| compound | symmetry | system | functional | remark | result | expt. |
|---|---|---|---|---|---|---|
| HfSSe | C2/m | at 1.5 GPa | rev-vdW-DF2 | - | frequency of the lowest Γ-point optical mode (negative values denote imaginary frequencies) 58.02 cm-1 | - |
| zinc germanium nitride | R-3m, No. 166 | - | PBE+D3(BJ) | - | stiffness matrix element C13 81.45 GPa; stiffness matrix element C33 405.7 GPa; stiffness matrix element C44 55.95 GPa; Poisson's ratio νH in the Hill approximation 0.281; polycrystalline longitudinal elastic wave velocity vl 6.959 km/s; transverse acoustic velocity vT in polycrystalline form 3.840 km/s | - |
| AlGaBN3 | Cmcm, No. 63 | - | rSCAN | - | computed electronic band gap 2.85 eV | - |
| TiMoTe4 | P-6m2 | - | rev-vdW-DF2 | - | crystal density 6.937 g cm⁻³; mean NN distance 2.756 Å; cell length a 3.623 Å; cell parameter along the c axis 13.77 Å; average of the 6 shortest interatomic distances from the Ti site 2.766 Å | - |
| CoNi3Ge2Si2 | Pm | +4.5% biaxial strain in the (001) plane | PET-MAD-S 1.6 (machine-learned potential) | - | strain energy 32.67 meV per atom; direction-averaged in-plane stress σip (positive for tension) 8.519 GPa | - |
| LiFe6SnGe3 | R3m | -0.8% biaxial strain in the (0001) plane | MS2 | - | net magnetic moment μ 0.82 μB per atom | - |
| AgLi3Cl3Br | I4mm, No. 107 | +2% [110] uniaxial strain | DFT (PBE) | - | static εr 16.8 | - |
| TaZrC | R3m, No. 160 | - | SevenNet-0 (machine-learned potential) | - | formation energy from the elements -0.64 eV/atom | - |
| Li3N-type sodium nitride | - | sheared by +1.12% between the [0001] and [1-100] axes | PBE+D3(BJ) | doubtful | density of states N(E) averaged over approximately EF ± 0.2 eV 0.089 states/eV per atom | - |
| NaH6TeO6F | R3, No. 146 | -0.8% [0001] uniaxial strain | HSE06@PBE | - | computed Eg^dir 5.698 eV | - |
| GaAlAsSb | R3m | - | DFT (PBE) | - | atomic volume 26.7 Å³/atom | - |
| Ga2AlN3 | Cm, No. 8 | - | revPBE | doubtful: it includes the strain energy of another functional's geometry | E − E(Cc ordering) 3.929 meV per atom | - |
| ZrSi2 | Fddd | - | PET-OMat-S (machine-learned potential) | - | formation energy from the elements -0.55 eV/atom | ZrSi2 (C49, Cmcm): formation enthalpy = -159 kJ/mol, or -0.549 eV/atom (298 K) |
| Ge2NBr | Pmn21 | on the lattice of Ge2NCl | rev-vdW-DF2 | - | mean NN distance 2.172 Å; average of the 2 shortest interatomic distances from the Br site 2.649 Å | - |
| Na2ScBiSb | P4/nmm | - | DFT (PBE) | - | density of states N(E) averaged over approximately EF ± 0.2 eV 0.771 states/eV per atom | - |
| ordered Sn0.5Ge0.5Bi2Te4 | - | free-standing 2D crystal | DFT (PBEsol) | - | ionization potential (IP) 4.91 eV | - |
| ThPd2H2 | P6/mmm | on the lattice of ThNi2H2 | DFT (PBEsol) | without LO-TO splitting | highest phonon wavenumber at q = 0 (without LO–TO splitting) 1636 cm-1 | - |
| magnesium sulfide | P6_3mc, No. 186 | -0.5% [1-100] uniaxial strain | MACE-MPA-0 (machine-learned potential) | - | atomic volume 23.2 Å³/atom | unstrained MgS (Fm-3m): volume = 17.61 Å³/atom (diffraction) |
| NbScSr2O6 | P4/mmm, No. 123 | - | TPSS | doubtful | electron effective mass m* 0.41 m0 | - |
| ordered Rb0.5K0.5Br0.5I0.5 | P4/mmm, No. 123 | biaxially strained by +1.2% in the (001) plane | PBE+D3 | - | orientationally averaged effective hole mass (harmonic average) 1.512 m0 | - |
| PdCs2C2 | P-3m1, No. 164 | - | DFT (LDA) | - | stiffness matrix element C33 252.3 GPa; stiffness matrix element C44 4.38 GPa; Poisson's ratio νH in the Hill approximation 0.335 | - |
| CuAu-ordered GaAs0.5Sb0.5 | P-4m2, No. 115 | - | DFT (PBE) | - | atomic volume 26.9 Å³/atom | - |
| nickel monoaluminide | R-3m, No. 166 | [1-100] axis strained by +1.6%, remaining dimensions unchanged | DFT (PBEsol) | - | density of states N(E) averaged over approximately EF ± 0.2 eV 0.394 states/eV per atom; Fermi-surface average of vF 6.437 10⁵ m/s; strain energy 2.089 meV per atom; uniaxial stress (tension positive) 3.606 GPa | - |
| Cd4RbAs3 | R-3m, No. 166 | biaxially strained by +1% in the (0001) plane | DFT (PBE) | - | computed electronic band gap 0.00 eV | - |